Simulation summary

According to DFT (r2SCAN), Ba2CuSi2O7 (P-42_1m, #113) has a lattice parameter along the a axis of 8.331 Å and a cell length c of 5.281 Å. In experiments on it, a = 8.284, c = 5.313 Å (diffraction).
At the DFT (PBEsol) level, the (11-20) surface of PdZnF6 (R-3) (12.5 Å film) shows an electron affinity χ of 7.90 eV.
According to mBEEF, Al substituting for Sn (site 2 of 2) in SnF3 (Fm-3m) (1 in 8) has a computed gap between the highest occupied and lowest unoccupied levels of 0.000 eV.
According to SevenNet-l3i5 (machine-learned potential), the Pt2AuSn6 (10-10) surface (P-31m, #162) (5.8 Å thick film) has a surface energy γ of 0.78 J/m^2.
According to GAM, Y4FeGa12 (Im-3m, #229) (remark: doubtful) has a density of states within about 0.4 eV of the Fermi energy of 0.358 states/eV per atom and a spin polarization around the Fermi energy of -31.24 %.
At the DFT (r2SCAN) level, the RhCo4Al5 (110) surface (P4/mmm, #123) (8.1 Å thick film) shows a surface energy γ of 2.32 J/m^2.
According to hybrid DFT (HSE06), a neutral O-site vacancy (VO) (site 3 of 3) in La3InO3 (C2/m, #12) (calculated in a cell of 28 atoms) (remark: doubtful) has a density of states within about 0.4 eV of the Fermi energy of 0.203 states/eV per atom.
According to mBEEF, a Na-on-Mg substitution (NaMg) in MgMoN2 (P6_3/mmc, #194) (1 out of 8) (remark: doubtful: it includes the strain energy of another functional's geometry) has a substitution energy of 2.03 eV.
According to hybrid DFT (HSE06), Ca8PtIn2 (C2/m, #12) has a computed energy band gap of 0.00 eV.
According to hybrid DFT (HSE06), the AgCu3Al3 (11-20) surface (R3m, #160) (6.9 Å thick film) has a density of states within about 0.2 eV of the Fermi energy of 0.289 states/eV per atom.
At the hybrid DFT (HSE06) level, AgNCO (R-3, #148) shows a computed max. energy gap near EF of 4.230 eV and a computed gap between the highest occupied and lowest unoccupied levels of 4.230 eV.
According to DFT (r2SCAN), SrCu4Ga4 (I4/m, #87) has a lattice parameter along the a axis of 8.385 Å, a cell length c of 4.503 Å, a mass density of 6.510 g/cm³, an average nearest-neighbor distance of 2.470 Å and a shortest interatomic distance of 2.378 Å.
At the hybrid DFT (HSE06) level, CaCu11Si (P-1) shows a density of states within about 0.4 eV of the Fermi energy of 0.235 states/eV per atom.
At the hybrid DFT (HSE06) level, rock-salt TiC (Fm-3m, #225) shows a density of states within about 0.4 eV of the Fermi energy of 0.087 states/eV per atom.
According to DFT (r2SCAN), the Sc2HfGa (110) surface (P4/mmm, #123) (9.0 Å thick film) has a density of states within about 0.2 eV of the Fermi energy of 1.096 states/eV per atom.
At the r²SCAN+SOC level, the (001) surface of CaMg4Au2 (P42/mnm) (6.7 Å film) shows a computed energy band gap of 0.00 eV.
At the hybrid DFT (HSE06) level, the Cs2UO4 (100) surface (I4/mmm, #139) (8.7 Å thick film) shows an average nearest-neighbor distance of 2.302 Å, an extent of the slab's atomic coordinates along the surface normal of 6.819 Å and a shortest interatomic distance of 1.832 Å.
According to r²SCAN+rVV10, the Ti3Cu (110) surface (P4/mmm, #123) (8.1 Å thick film) has a density of states within about 0.2 eV of the Fermi energy of 1.308 states/eV per atom.
According to SOGGA, a Sb-on-Si substitution (SbSi) in La3CuAl3Si2 (P31m, #157) (1 out of 6) has a density of states within about 0.4 eV of the Fermi energy of 0.444 states/eV per atom.
At the hybrid DFT (HSE06) level, a neutral Y-on-Li antisite defect (YLi) in LiYS2 (I4_1/amd, #141) (32-atom supercell, elemental reference states) (remark: doubtful: it includes the strain energy of another functional's geometry) shows a formation energy E_f of -0.56 eV.
At the r²SCAN+rVV10 level, the TaNiSi (11-20) surface (R-3m, #166) (5.8 Å thick film) shows an electron work function of 4.44 eV.
According to hybrid DFT (HSE06), a Nb-on-W substitution (NbW) in WMoSe4 (P-6m2, #187) (1 out of 4) has a computed gap between the highest occupied and lowest unoccupied levels of 0.000 eV.
According to DD-r²SCANH, a Te-on-Br substitution (TeBr) in Cs2NiBrCl5 (I4mm, #107) (1 out of 4) has a total magnetic moment per cell of 3 μ_B and a maximum spin magnetic moment on a single atom of 1.168 μ_B.
According to DFT (r2SCAN), a Mn-on-Ni substitution (MnNi) in YNi3Cu2 (P6/mmm, #191) (1 out of 18) (remark: doubtful) has a substitution energy of 0.11 eV.